Simulation summary

cubic ZrB₁₂ (zirconium dodecaboride) (space group Fm-3m, #225) | revPBE | cell parameter a 7.434 Å; vs experimental value: a = 7.408 Å (cubic)
scheelite-type zirconium germanate | DFT-LDA | polycrystalline shear modulus G 98.3 GPa | effective isotropic Young modulus Y 260 GPa | Poisson coefficient ν in the isotropic approximation 0.320 | C11 431 GPa | C12 187 GPa | C13 148 GPa
rutile-type cobalt(II) fluoride | GGA-PBEsol | B_0 117 GPa; vs experimental value: bulk modulus 110.41 GPa (rutile, 298 K, adiabatic, Hill average from single-crystal elastic constants, ultrasonic pulse)
olivine lithium iron phosphate | BEEF-vdW | theoretical band gap 0.71 eV
NaYbS2 (space group R-3m) | revPBE+D3 | Yb spin magnetic moment m_s 0.53 μ_B
orthorhombic LuCoC₂ (space group Amm2, #38) | vdW-DF3-opt2 | mean atomic volume 11.2 Å3/atom
rocksalt manganese(II) oxide (space group Fm-3m, #225) | r2SCAN meta-GGA | cell parameter a 4.416 Å; vs experimental value: a = 4.43 Å (NaCl type, 298 K, neutron diffraction)
cubic GdPd₃ (space group Pm-3m, #221) | PBE+D3 | cell parameter a 4.086 Å; vs experimental value: a = 4.08 Å (diffraction)
CsCl-type ScPd | GGA-PBEsol | cell parameter a 3.266 Å; vs experimental value: a = 3.282 Å (CsCl type)
B2 cesium chloride, at the r2SCAN+rVV10 geometry | evGW0 | theoretical smallest direct band-gap energy E_g,dir 8.74 eV; vs experimental value: band gap 8.0 eV
blue vitriol (CuSO₄·5H₂O) | AM05 | net magnetic moment μ 0.00 μB per atom
PbFCl-type barium fluorochloride | LAK | polycrystalline shear modulus G 21.2 GPa | effective isotropic Young modulus Y 55.8 GPa | Poisson coefficient ν in the isotropic approximation 0.316 | C11 81.2 GPa | C12 28.9 GPa | C13 41.2 GPa; vs experimental value: C11 71.9 GPa (sound velocities), C12 28.2 GPa (sound velocities), C13 31.9 GPa (sound velocities)
CoBr2 (space group P-3m1) | B3LYP (remark: it relaxed far from the starting structure) | high-frequency relative permittivity 2.81
1T-zirconium disulfide, at the r2SCAN+rVV10 geometry | r2SCAN+rVV10 with independent particles and G0W0's gap, where absorption reaches 1 per μm (remark: by direct transitions alone, 0.79 eV above the indirect gap) | theoretical opt. band gap 2.72 eV; vs experimental value: band gap 1.7 eV (1T)
magnetoplumbite (lead hexaferrite) | r2SCAN+D3 (remark: D3 may have made this false) | mean atomic volume 10.6 Å3/atom; vs experimental value: volume 10.44 Å³/atom (diffraction)
C15 ScAl₂ | vdW-DF-cx | mean atomic volume 17.9 Å3/atom
orthorhombic Cs₂Ba₃(P₂O₇)₂ (space group P2₁2₁2₁, #19), structure relaxed at the r²SCAN level | LC-ωPBE | theoretical smallest direct band-gap energy E_g,dir 12.14 eV
MnP-type cobalt monophosphide | r2SCAN+rVV10 | polycrystalline shear modulus G 121 GPa | effective isotropic Young modulus Y 303 GPa | Poisson coefficient ν in the isotropic approximation 0.254 | C11 391 GPa | C12 131 GPa | C13 118 GPa
MgO (magnesium oxide), structure relaxed at the r²SCAN level | r2SCAN with independent particles and r2SCAN's gap, at long wavelengths | optical index n 1.72 | Δn 0.000; vs experimental value: refractive index 1.74 (mean index)
beta-lithium gallate, structure relaxed at the r²SCAN level | HSE06 hybrid DFT (remark: on the structure from r²SCAN) | high-frequency relative permittivity 2.99; vs experimental value: electronic permittivity 2.9 (along b, spectroscopic ellipsometry)
orthorhombic lanthanum gallate (space group Pnma, #62) | optB86b-vdW | B_0 163 GPa; vs experimental value: bulk modulus 172 GPa (isothermal equation of state from diffraction to 2.2 GPa)
zincblende mercury telluride | vdW-DF2 | C33 32.1 GPa | C44 13.6 GPa | C66 13.6 GPa; vs experimental value: C44 20.4 GPa (single crystal, 290 K)
VOCl (space group Pmmn), on the r2SCAN+U+rVV10 structure | r2SCANh | theoretical smallest direct band-gap energy E_g,dir 2.36 eV; vs experimental value: band gap 2.1 eV
δ-CsPbI3 (space group Pnma), on the r2SCAN+rVV10 structure | HISS | theoretical smallest direct band-gap energy E_g,dir 3.47 eV
spinel zinc cobaltite | BEEF-vdW | ΔH_f -1.20 eV atom⁻¹
tetragonal thallium monoselenide | optB86b-vdW | cell parameter a 8.031 Å | unit-cell parameter c 7.064 Å; vs experimental value: a = 8.03, c = 7.014 Å
tetragonal sodium thiophosphate | r2SCANh (remark: the highest of several in any direction) | LO phonon frequency at Γ 574 cm^-1
tetragonal MnPt (platinum manganese) (space group P4/mmm, #123) | AM05 (remark: in its own antiferromagnetic order) | net magnetic moment μ 0.00 μB per atom
rocksalt potassium bromide, at the r2SCAN+rVV10 geometry | r2SCAN+rVV10 with independent particles and r2SCAN+rVV10's gap, at 589 nm | optical index n 1.67 | Δn 0.000; vs experimental value: refractive index 1.5898 (at 404.656 nm, 295.15 K)
orthorhombic TlTaS₃ (space group Pnma, #62) | RPBE (remark: it relaxed far from the starting structure) | cell parameter a 10.798 Å | b 3.564 Å | unit-cell parameter c 16.019 Å; vs experimental value: a = 9.228, b = 3.503, c = 14.209 Å (diffraction, on the paper's own axes)
rocksalt rubidium chloride (space group Fm-3m, #225) | vdW-DF-cx | long-wavelength transverse optical (TO) phonon frequency 115 cm^-1; vs experimental value: zone-centre TO phonon 119 cm⁻¹ (far-infrared spectroscopy)
cubic Cs₂KMnF₆ | PBE+D3 | theoretical band gap 0.39 eV